ordered MgTe<sub>0.25</sub>Se<sub>0.25</sub>S<sub>0.5</sub> (Cm)
functional: r2SCAN
calculated density: 2.943 g/cm³
mean nearest-neighbor separation: 2.512 angstrom
lattice constant a: 15.34 angstrom
length of lattice vector b: 4.216 angstrom
length of lattice vector c: 7.258 angstrom
β angle of the conventional unit cell: 117.8 °

ordered CdS<sub>0.5</sub>Se<sub>0.25</sub>Te<sub>0.25</sub> (P4mm)
functional: rev-vdW-DF2
calculated density: 6.159 g/cm³
mean nearest-neighbor separation: 2.661 angstrom
lattice constant a: 3.897 angstrom
length of lattice vector c: 12.79 angstrom
avg. 1NN shell distance (Cd site): 2.721 angstrom

B<sub>4</sub>CoFe<sub>2</sub>Pd (Pm)
functional: PBEsol
calculated density: 8.052 g/cm³
mean nearest-neighbor separation: 1.953 angstrom
lattice constant a: 4.039 angstrom
length of lattice vector b: 3.033 angstrom
length of lattice vector c: 5.398 angstrom
β angle of the conventional unit cell: 92.47 °

chalcopyrite magnesium silicon arsenide (I-42d)
functional: PBEsol
calculated density: 3.591 g/cm³
mean nearest-neighbor separation: 2.425 angstrom
lattice constant a: 5.936 angstrom
length of lattice vector c: 10.62 angstrom
mean As-site bond distance (CN = 2): 2.361 angstrom
lab value: a = 5.908, c = 10.6 Å